Calculated properties

GGA-PBE run on Sc3PbC (Pm-3m) finished: Drude plasma energy (mean over directions) = 2.852 eV, resistivity times mean free path, ρλ (mean over directions) = 20.23 10⁻¹⁶ Ω m², Poisson's ratio (Hill average) = 0.188, longitudinal speed of sound in a polycrystal = 5.669 km/s, transverse speed of sound in a polycrystal = 3.515 km/s, elastic Debye temperature = 432.3 K
GGA-PBE run on In (R-3m) finished: Drude plasma energy (mean over directions) = 9.960 eV, Drude plasma energy (in the basal plane) = 9.798 eV, Drude plasma energy (along c) = 10.28 eV, resistivity times mean free path, ρλ (mean over directions) = 7.744 10⁻¹⁶ Ω m², resistivity times mean free path, ρλ (in the basal plane) = 8.006 10⁻¹⁶ Ω m² [expt.: In (I4/mmm): plasma energy = 10.9 eV (unrestricted Drude plus two-Lorentz fit)]